Computed values

With DD-r2SCANH, we obtain for zinc(II) oxide (ZnO) a calculated minimum vertical band gap of 3.278 eV. Experiment gives ZnO (P63mc) a band gap of 3.35 eV (300 K).

Calculations on monoclinic Ba2BiTaO6 with DD-RSH-CAM yield a calculated minimum vertical band gap of 4.310 eV. Experimentally, Ba2BiTaO6 (R-3) has a band gap of 3.2 eV (film, 40 nm, optical absorption).

With RS-DDH, we obtain for Sr2CaPbTe4 (P2/m) (+1% uniaxial strain along [001]) a calculated minimum vertical band gap of 2.920 eV.

With HSEsol+SOC, we obtain for hafnium orthosilicate (HfSiO4) (I4_1/a) (constrained to the HfGeO4 lattice) a calculated minimum vertical band gap of 6.446 eV.

With rev-vdW-DF2, we obtain for boron nitride (BN) (Fmm2) (biaxially strained by +2% in the (010) plane, cell otherwise fixed) a calculated minimum vertical band gap of 4.349 eV. Experimentally, BN (hexagonal (h-BN), P63/mmc) has a smallest direct gap of 6.4 eV (film, 300 K, photocurrent spectroscopy).

With DD-r2SCANH, we obtain for Mg3ZnO4 (P-43m) a calculated minimum vertical band gap of 5.958 eV.

With HSEsol, we obtain for Na2GeN2 (I4/mmm) (+1.5% biaxial strain in the (100) plane) a calculated minimum vertical band gap of 1.518 eV, a strain-induced change in total energy of 2.753 meV per atom and a mean in-plane normal stress in the tension-positive convention of 1.796 GPa.

Calculations on 1T-HfS2 (P-3m1) (+1.5% shear strain between [1-100] and [11-20]) with LDA (VWN) yield a calculated minimum vertical band gap of 1.705 eV.

With HSE03, we obtain for LaInS2 (R-3m) a calculated minimum vertical band gap of 2.547 eV and a directionally averaged hole effective mass (harmonic mean) of 0.352 m_e.

With rVV10, we obtain for 2H-tungsten diselenide (+3.6% [11-20]/[1-100] shear strain) a calculated minimum vertical band gap of 1.392 eV. As measured, unstrained WSe2 (P63/mmc) has a smallest direct gap of 1.62 eV (spectroscopic ellipsometry).

With CAM-B3LYP, we obtain for Rb4I3BrF4 (Amm2) ([001] axis strained uniaxially by +1%) a calculated minimum vertical band gap of 5.747 eV.

Calculations on MgAg2TiSe4 (I-4) (+2.25% [110]/[001] shear strain) with HSE06 yield a calculated minimum vertical band gap of 2.382 eV.

Calculations on HfZrN2O (I4mm) ([110] axis strained uniaxially by +1.5%) with HSE06 yield a calculated minimum vertical band gap of 2.817 eV.

With HSE06, we obtain for InScO3 (Imma) a calculated minimum vertical band gap of 2.990 eV.

With rVV10, we obtain for selenium(IV) oxide (SeO2) (Pmc2_1) (under uniaxial strain of +3% in the [010] direction, other dimensions fixed) a calculated minimum vertical band gap of 3.521 eV.

With rVV10, we obtain for YZnPS (R-3m) a calculated minimum vertical band gap of 0.912 eV.

Calculations on Pb2BiNbO6 (R3) (on the lattice of Sn2BiNbO6) with HSE06 yield a calculated minimum vertical band gap of 3.529 eV.

With HSE06, we obtain for Na2AlH5 (P4/mmm) a calculated minimum vertical band gap of 3.250 eV.

Calculations on ScSF (P4/nmm) (constrained to the YSF lattice) with r2SCAN yield a calculated minimum vertical band gap of 1.342 eV.

With HSE06, we obtain for CsRbLa2O4 (P-6m2) (-1.5% equibiaxial strain in (0001)) a calculated minimum vertical band gap of 4.478 eV.

With HSE06, we obtain for BaSr3Ag4Sb4 (C2/m) a calculated minimum vertical band gap of 0.691 eV and a directionally averaged hole effective mass (harmonic mean) of 0.096 m_e.

Calculations on SnGeHfO6 (P312) with GW (G₀W₀@PBEsol) yield a calculated minimum vertical band gap of 3.504 eV.

With DD-RSH-CAM, we obtain for MgLa2HfO6 (R3) a calculated minimum vertical band gap of 7.705 eV.

Calculations on Cd3HgTe4 (R3m) (at 1 GPa) with HSE12 yield a calculated minimum vertical band gap of 1.260 eV. As measured, Cd0.75Hg0.25Te (alloy, F-43m) has an optical gap of 1.15 eV (film, electrodeposited as x = 0.72, annealed at 300 C with Hg loss, optical absorption).